Computed values

[revTPSS] Al3As2Sb in I-4m2, neutral As vacancy (VAs), 54-atom simulation cell, with respect to the elemental phases (remark: doubtful: it includes the strain energy of another functional's geometry): formation energy = 3.86 eV
[DFT (LDA)] zinc-blende AlP in F-43m, (110) surface, 7.8 Å film: ionization energy = 6.13 eV
[HSE06@PBE] monoclinic NaOH(010) surface, 8.4 Å slab: ionization energy = 5.66 eV
[DFT-r2SCAN] beta-AlGaO3 (remark: doubtful: it includes the strain energy of another functional's geometry): formation energy = -2.66 eV per atom
[DFT-r2SCAN] CaSb2 in Cmcm, (100) surface, 6.8 Å film: work function = 3.76 eV
[HSE06@PBE] alpha-quartz GeO2 in P3121, (0001) surface, 7.5 Å film: electron affinity = 4.80 eV
[rev-vdW-DF2] SnPtSe4 in P2_1/m, 2D sheet, 2L: ionization energy = 5.69 eV
[HSE06@PBE] MoWS4 in Cm: calculated smallest direct gap = 2.143 eV; vs measured: Mo0.5W0.5S2 (alloy, 2H, P63/mmc): smallest direct gap 1.94 eV (80 K, reflectance spectroscopy)
[PBE+D3(BJ)] Y2Se3 in R-3m, 2D sheet, 1-layer slab: cleavage energy = 0.33 J/m²
[DFT-HSE06] Ga2AlAs2Sb(11-20) surface in P3m1, 4.2 Å slab: electron affinity = 3.47 eV
[PBE+D3(BJ)] ordered InSe0.75S0.25 in P3m1: lattice constant a = 4.000 Å, lattice constant c = 16.45 Å
[DFT (LDA)] Mg3FCl5 in P3m1, neutral interstitial Cl (Cl_{i}), 36-atom simulation cell, with respect to the elemental phases (remark: doubtful: it includes the strain energy of another functional's geometry): formation energy = 0.69 eV
[DFT-PBE] ordered TaAs0.5P0.5 in Imm2, neutral Ta vacancy (VTa) (next to 4 As and 2 P), supercell of 36 atoms: mean outward shift of the defect site's first shell of neighbours = -0.068 Å, largest shift of a host atom = 0.086 Å
[DFT-PBE] CaBeTiPb2 in P4/nmm: magnetic moment = 0.28 μB per atom
[DFT-PBEsol] Ru in Fm-3m: volume = 13.4 Å³ per atom; vs measured: Ru (P63/mmc): volume 13.55 Å³/atom (diffraction)
[PET-OMat-S (machine-learned potential)] GeBi2Te4 in R3m, sheet, 1 layer (remark: doubtful: it includes the strain energy of another functional's geometry): formation energy = -0.15 eV per atom
[LDA (VWN)] CrBr3 in R-3: calculated band gap = 1.13 eV; vs measured: optical gap 1.68 eV (4.2 K, optical absorption)
[DFT (LDA)] RuIrSi4(11-20) surface in R-3m, 7.7 Å slab (remark: doubtful: it includes the strain energy of another functional's geometry): surface energy = 1.78 J/m²
[r2SCAN+D3(BJ)] 4H-SnSe2 in P6_3mc: calculated smallest direct gap = 0.819 eV; vs measured: SnSe2 (CdI2 type, P-3m1): smallest direct gap 1.97 eV (single crystal, 77 K, allowed direct transitions, optical absorption edge)
[DFT-PBEsol] Li3VO4 in Pmn21: lattice constant a = 6.294 Å, lattice constant b = 5.423 Å, lattice constant c = 4.923 Å, density = 2.683 g/cm³, mean distance to the nearest neighbour = 1.805 Å, mean distance from V to its 4 nearest neighbours = 1.718 Å; vs measured: a = 6.326, b = 5.446, c = 4.947 Å (diffraction, on the paper's own axes)
[DFT-PBE] Ge5SiAsP5, neutral antisite As on the P sublattice (AsP) (site 3 of 5) in a sheet, 36-atom simulation cell, with respect to the elemental phases: formation energy = -0.02 eV
[DFT-r2SCAN] Fe3Ni5B4 in Pm: density of states within about 0.4 eV of the Fermi level = 0.570 states/eV per atom, spin polarisation near the Fermi level = -44.43 %, largest spin moment on one atom = 2.556 μB
[DFT-PBEsol] Pd2InSb in P4/mmm: lattice constant a = 4.652 Å, lattice constant c = 3.341 Å
[DFT-r2SCAN] LaNi4Pt in Cmmm: magnetic moment = 0.30 μB per atom